First-principles data

Q: What does TASK give for CsRbTe3 in Cmc21?
A: The computed band gap is 1.2 eV.

Task: estimate the HSE06 hybrid DFT result for the (11-20) surface of LaY2ScIn4 in R-3m (13.1 Å film).
Answer: computed band gap 0.0 eV

Q: What does HSE06 hybrid DFT give for AuCu4Y5 in P4/mmm?
A: The computed band gap is 0.0 eV.

Task: estimate the HSEsol result for Sc2Te3 in Fddd.
Answer: computed band gap 0.6 eV

Task: estimate the HSE06 hybrid DFT result for O2Ru in C2/m.
Answer: computed band gap 0.0 eV
In experiments on O2Ru (P42/mnm), the band gap is 0 eV (a metal, no gap).

Task: estimate the DFT (PBEsol) result for the LaRhSn3 (1 0 0) surface in I4mm (9.5 Å thin film).
Answer: computed band gap 0.0 eV

Q: What does HSE06 hybrid DFT give for the HKS (11-20) surface in R3m (12.3 Å thin film)?
A: The computed band gap is 4.1 eV.

Q: What does HSE06 hybrid DFT give for the ordered CdSe0.6Te0.4 (1 0 0) surface in I-4m2 (8.8 Å thin film)?
A: The computed band gap is 2.0 eV.
Experimentally, CdSe0.6Te0.4 (hexagonal, P63mc) has a band gap of 1.55 eV (film, optical absorption).

Q: What does HSE06 hybrid DFT give for the SiW (1 0 0) surface in P4/nmm (11.0 Å thin film)?
A: The computed band gap is 0.0 eV.

Q: What does HSE06+D3 give for TlCl2Br in Cm?
A: The computed band gap is 3.0 eV.

Task: estimate the HSE06+D3 result for ordered BaTe0.25Se0.75S in Cm.
Answer: computed band gap 1.7 eV

Q: What does sX-LDA give for the InScSe3Zn (1 0 0) surface in P21/m (14.6 Å thin film)?
A: The computed band gap is 1.5 eV.